Simulation summary

[r2SCAN+D3(BJ)-ATM] BaSnO3 (space group Cmcm): ε_∞ (isotropic average) = 4.245, polarization-averaged long-wavelength refractive index = 2.060; vs experiment: BaSnO3 (cubic perovskite, Pm-3m): electronic permittivity = 4.3 (single crystal, 300 K, spectroscopic ellipsometry), refractive index = 1.92 (single crystal, at 1800 nm)
[PBEsol] Mg5CdHfO8 (space group Immm): ε_∞ (isotropic average) = 3.695, polarization-averaged long-wavelength refractive index = 1.922
[PBEsol] Al2PAs (space group P-4m2), at 2 GPa (remark: doubtful): ε_∞ (isotropic average) = 8.871, polarization-averaged long-wavelength refractive index = 2.978
[PBEsol] Ba2NF (space group R-3m), at 4 GPa (remark: doubtful): ε_∞ (isotropic average) = 5.598, polarization-averaged long-wavelength refractive index = 2.366